Computed values

PBEsol predicts that a (001) slab of Pd (palladium) (approx. thickness 10 Å, Cu instead of the outermost Pd) has a density of states N(E) averaged over approximately EF ± 0.2 eV of 1.173 states/eV per atom.
PBE+D3(BJ) gives BrCl₃Hf₂N₄Ti₂ [Pm, #6] a formation energy of -1.71 eV per atom.
r2SCAN gives the (0001) surface plane of Sc₂O₃ (scandium sesquioxide) [R-3c, #167] (9.4 Å slab) an IP of 8.46 eV.
r2SCAN+D3(BJ)-ATM gives the NbTa₅(100) surface [P2/m, #10] (11.3 Å slab) a γ_surf of 3.14 J/m².
r2SCAN0+D4 gives Hg₃Se₂Te₂Zn [P1, #1] a calculated largest Eg near the Fermi energy of 1.017 eV and a calculated gap between the highest occupied and lowest unoccupied levels of 1.017 eV.
PBE predicts that Ag₆AsPS₈ [Pm, #6] has a harmonic mean of the directional hole effective masses of 0.855 m0.
MACE-MPA-0 (machine-learned potential) gives Ge₂HfO₈Zr [P422, #89] a formation energy of -2.69 eV per atom.
r2SCAN gives the AsPd₂(10-10) surface [P-62m, #189] (11.6 Å slab) a nearest-neighbor distance averaged over all atoms of 2.479 Å, a slab thickness between the outermost nuclei of 9.725 Å and a minimum atomic pair distance r_min of 2.404 Å.
WC gives neutral Vac_Ta (site 1 of 2) in Nb₂P₃Ta [Cm, #8] (36 atoms per supercell) a calculated gap between the highest occupied and lowest unoccupied levels of 0.000 eV.
PW91 predicts that Cd₃Se₂Te [Cmc2₁, #36] (remark: doubtful: it includes the strain energy of another functional's geometry) has a formation energy of -0.55 eV per atom.
PBEsol predicts that Cl_Se (site 4 of 4) in Cd₇HgSe₆Te₂ [Amm2, #38] (1 in every 12 substituted) has a length of lattice vector a of 4.413 Å, a length of lattice vector b of 17.53 Å, a cell length c of 12.41 Å, an average nearest-neighbor distance at the 4-coordinate dopant site of 2.805 Å and a lattice volume change on a per-atom basis of 1.242 %.
In experiments on undoped Cu2O (cuprite, Pn-3m), the band gap is 2.2 eV. HSE06 predicts that P_O in cuprite red copper oxide (1 in every 8 substituted) (remark: doubtful) has a calculated largest Eg near the Fermi energy of 1.602 eV and a total spin magnetic moment of the cell of 0.999 μ_B.
PW91 predicts that Ga substituting for Co (site 4 of 4) in FeCo4Ni [P3m1] (under +1% of biaxial strain in the (0001) plane, 25% Ga) has a density of states N(E) averaged over approximately EF ± 0.4 eV of 0.928 states/eV per atom, a spin polarisation of the electronic states near the Fermi level of -42.65 %, a total spin magnetic moment of the cell of 7.286 μ_B and a largest local magnetic moment (spin contribution) of 2.449 μ_B.
Experimentally, GeO2 (P42/mnm) has a band gap of 4.6 eV (rutile). PBE0@PBE gives rutile germanium(IV) oxide [P4₂/mnm, #136] a calculated band-gap energy of 4.30 eV.
r2SCAN gives CN₄Nb₄W [P3m1, #156] a density of states N(E) averaged over approximately EF ± 0.4 eV of 0.204 states/eV per atom.
r2SCAN+rVV10 predicts that the (010) surface of Fe3CoPdNi [Amm2] (5.6 Å film) has a work function φ of 4.64 eV.
PBEsol predicts that the CGe₃(10-10) surface [P6₃mc, #186] (6.2 Å slab) (remark: doubtful: the reference from which the result counts may be unsound) has a γ_surf of 0.77 J/m².
r2SCAN predicts that Sb_Se in VSe₂ (vanadium(IV) selenide) [P-3m1, #164] (1-in-16 doping, with +1.5% equibiaxial strain parallel to (0001)) (remark: doubtful) has a total spin magnetic moment of the cell of 0.015 μ_B.
PBEsol gives Si3GeN4O2 [P1] (remark: doubtful) a harmonic mean of the directional hole effective masses of 2.866 m0.
r2SCAN gives S_N (site 5 of 6) in Ga₂InN₆Sc₃ [P3m1, #156] (1 in every 24 substituted) a substitution energy of 1.89 eV.
MEAM (force field) gives the Cu3Au-type Cu₃Pt(111) surface (4.2 Å slab) a γ_surf of 1.37 J/m².
PBEsol predicts that the (010) surface of Fe3Co2 [Fmmm] (5.9 Å film) has a spin polarisation of the electronic states near the Fermi level of -54.63 % and a largest local magnetic moment (spin contribution) of 2.667 μ_B.
PBEsol gives the (11-20) surface of In3PAsSb [P3m1] (4.3 Å film) a nearest-neighbor distance averaged over all atoms of 2.572 Å, a slab thickness between the outermost nuclei of 3.199 Å and a minimum atomic pair distance r_min of 2.487 Å.
r2SCAN gives Pb_Sb in a sheet of NbSbSe₄ (in-plane strain εxx = εyy = +3%, 25% Pb) a density of states N(E) averaged over approximately EF ± 0.4 eV of 0.199 states/eV per atom.
SevenNet-0 (machine-learned potential) gives Hf2TaNb2N5 [Imm2] a formation energy of -1.30 eV per atom.
HSE06@PBE predicts that a sheet of CaSnF2I2 [P4mm] (1 layer) (remark: doubtful) has an IP of 6.54 eV.
PET-OMat-S (machine-learned potential) predicts that neutral Vac_N (next to 3 Ga and 1 In) in GaInN₂ [R3m, #160] (28-atom supercell, referenced to the pure elements) has a ΔEf of 1.82 eV.
r2SCAN+rVV10 gives the (11-20) surface of LiMoC2 [R-3m] (9.2 Å film) a density of states N(E) averaged over approximately EF ± 0.2 eV of 0.379 states/eV per atom.
r2SCAN+rVV10 gives CdO₂Pb [P4mm, #99] a CBM effective mass of 0.35 m0.
PBEsol predicts that P_O in B1 cadmium monoxide (1 in every 16 substituted) (remark: doubtful: the moment doesn't fit the electron count, so bands are partly filled on this k-mesh) has a total spin magnetic moment of the cell of 0.852 μ_B and a largest local magnetic moment (spin contribution) of 0.114 μ_B.
PBE0@PBE predicts that the Ca₂H₆Os(111) surface [Fm-3m, #225] (16.5 Å slab) has an electron affinity χ of 0.57 eV.
Measurements on Al3GaO6 (alloy, R-3c) find a band gap of 7.88 eV (film, XPS energy-loss onset). HSE06@PBE gives neutral Vac_O (site 2 of 2) in Al₃GaO₆ [R3, #146] (40 atoms per supercell) a calculated largest Eg near the Fermi energy of 3.809 eV and a calculated gap between the highest occupied and lowest unoccupied levels of 3.809 eV.